DFT results

According to r2SCAN+rVV10, Te3 Y1 Zr2 [Pmmn, #59] has a volume of 25.9 Å³/atom.
According to r2SCAN meta-GGA, the (110) surface of Ti4CrMnInAl [Pmm2] has a surface energy of 1.93 J/m2.
According to r2SCAN meta-GGA, Au4 Ca1 Mn2 [I4/mmm, #139] has a largest atomic moment of 4.15 μB, a magnetisation of 0.00 T, a size of the spin polarisation at Fermi level of 0.00 % and a lead of parallel spins over the best other order of -152 meV per magnetic atom.
According to r2SCAN meta-GGA, the (1 1 1) surface of Co2 Mn1 P1 [Fm3̄m, #225] has a surface energy of 2.00 J/m2.
According to r2SCAN+U, Fe1 O4 Rb1 Si1 [P2₁/c, #14] has a volume of 16.1 Å³/atom.
At the HSE06 hybrid DFT level, KFeO₂ (potassium monoferrite) [R3, #146] shows a calculated band gap of 3.61 eV.
According to r2SCAN+rVV10, Br7 Mo1 Tc1 [P2₁/m, #11] has a calculated least direct gap of 0.77 eV.
At the r2SCAN+U level, orthorhombic NdCoO3 [Pnma] shows a bulk modulus of 200 GPa. In experiments on it, the bulk modulus is 165 GPa (295 K, lattice parameters under high pressure).
At the r2SCAN meta-GGA level, Al1 Ba1 In1 Si1 [Pmn2₁, #31] shows a density of 4.65 g/cm³, an energy above competing phases of 43 meV/atom, a cohesive energy of 3.61 eV/atom and a states at Fermi level of 0.16 per eV per atom.
According to r2SCAN meta-GGA, Cd1 Hf1 Li2 Mg1 O5 [C2, #5] has a formation energy of -2.57 eV/atom.
At the r2SCAN meta-GGA level, the (2 1 0) surface of KNbF₆ (potassium hexafluoroniobate(V)) [Fm3̄m, #225] shows a surface energy of 0.13 J/m2.
According to r2SCAN meta-GGA, Lu1 Os4 U1 [F4̄3m, #216] has a density of 18.44 g/cm³, an energy above competing phases of 76 meV/atom, a cohesive energy of 7.26 eV/atom and a states at Fermi level of 0.92 per eV per atom.